Calculated properties

- thallium tin selenide (Tl4SnSe8) (R3m, no. 160), -2.25% uniaxial strain along [0001]: SCAN+rVV10 mean atomic volume 28.4 Å³/atom
- intermetallic NbCo2Pb (Fm-3m, no. 225): MACE-MPA-0 (machine-learned potential) mean atomic volume 15.4 Å³/atom
- intermetallic Ta3NbW2Ag2 (Pmm2, no. 25), at 3 GPa: DFT (PBEsol) mean atomic volume 16.7 Å³/atom
- intermetallic TiAg (Fd-3m, no. 227): PET-OMat-S (machine-learned potential) mean atomic volume 17.6 Å³/atom; vs experiment: TiAg (P4/mmm): volume 17.17 Å³/atom (diffraction)
- Ti2SnSi3C6 (P1): HSEsol mean atomic volume 12.1 Å³/atom
- Hf2S2SeTe (Pm, no. 6): rVV10 mean atomic volume 25.7 Å³/atom
- SrSbVO5 (P-1, no. 2), -1% biaxial strain in the (100) plane: r2SCAN meta-GGA mean atomic volume 15.5 Å³/atom
- intermetallic CoAuCuBi3 (P-3m1, no. 164), at 1.5 GPa: PET-MAD-S 1.6 (machine-learned potential) mean atomic volume 21.4 Å³/atom
- Ba3CaS4 (P4/mmm): HSE06 hybrid DFT mean atomic volume 30.7 Å³/atom
- yttrium boride (YB6) (Pm-3m, no. 221), +3% uniaxial strain along [111]: PET-MAD-S 1.6 (machine-learned potential) mean atomic volume 9.7 Å³/atom
- Cu2CaSiTe4 (I-42m): B3LYP mean atomic volume 31.5 Å³/atom
- A15 Mo3Al (Pm-3n), +2.25% biaxial strain in the (111) plane: EAM (force field) mean atomic volume 16.8 Å³/atom